Computed values

formula, space group, system, method, V/N [Å3/atom], experiment
rock salt titanium nitride, Fm-3m, -, r²SCAN, 9.5, volume = 9.49 Å³/atom (diffraction)
WC-type vanadium nitride, P-6m2, -, OFR2, 8.5, VN (Fm-3m): volume = 8.77 Å³/atom (diffraction)
Ga3N2As, P3m1, -2% biaxial strain in the (10-10) plane, HSE06, 14.3, -
ordered K0.25Rb0.75TlS, P3m1, -, LDA, 31.0, -
stannite-type ZnCu2GeTe4, -, -4.5% uniaxial strain along [110], r²SCAN, 26.7, -
Al3P2As, C222, -, LDA, 20.8, -
distrontium cuprate, Immm, -, r²SCAN, 14.5, volume = 14.54 Å³/atom (diffraction)
ordered Ti0.5Zr0.5SnBi, P4mm, -, r2SCAN+D3(BJ)-ATM, 23.7, -
Bi2CoO6, P-31m, +1.6% uniaxial strain along [0001], HSE06, 12.8, -
In2AlLaO6, R-3, -, PBEsol, 13.8, -
Cu3K3P2, R-3m, -, MACE-MPA-0 (machine-learned potential), 23.8, volume = 23.53 Å³/atom (diffraction)
TaHfWMo, F-43m, -, TM, 17.3, -
ordered Zn0.5Cd0.5Al1.5Ga0.5O4, P-1, -, MACE-MPA-0 (machine-learned potential), 10.6, -
ordered Ta0.5Nb0.5Ti0.5Hf1.5Si2, Pm, -, PET-OMat-S (machine-learned potential), 16.9, -
PdTlKClBr3, Pm, -, r2SCAN+SOC, 33.2, -
AlWV4, P4/mmm, -, PET-OMat-S (machine-learned potential), 14.2, -
In2YLa3Se3S3, Cm, -, HSE06, 27.5, -
Zr2Sc, I4/mmm, -, MACE-MPA-0 (machine-learned potential), 23.4, -
BaScZn4, Pmmm, -, LDA, 19.9, -
scandium dioxide, C2/m, -, PBEsol, 10.4, -
W2Si, P-3m1, -, r2SCAN+rVV10, 14.6, -
MoTi2Mg, P4/mmm, -, LAK, 18.3, -
BaCoS2O8, C2/m, -, LDA+U, 13.0, -
Sn3CeO8, Pm-3m, -, MACE-MPA-0 (machine-learned potential), 11.9, -
β-lead fluoride, -, -, PBEsol, 17.1, volume = 18.02 Å³/atom (diffraction)
InB3Sb2As2, Amm2, -4.5% biaxial strain in the (001) plane, MACE-MPA-0 (machine-learned potential), 18.8, -
SrLiSb, P-6m2, -, PBEsol+D3, 27.5, SrLiSb (Pnma): volume = 27.29 Å³/atom (diffraction)
Y6Al2C, Fm-3m, -, optB88-vdW, 25.0, -
lanthanum yttrium oxide, C2/m, -, vdW-DF2, 16.1, -
SnCdCu2Te4, I-42m, -, LDA, 28.7, -
ordered CdS0.6Se0.4, I-4m2, -, r²SCAN, 26.7, -
AlInHgTe4, I-4, -, PET-MAD-S 1.6 (machine-learned potential), 34.9, -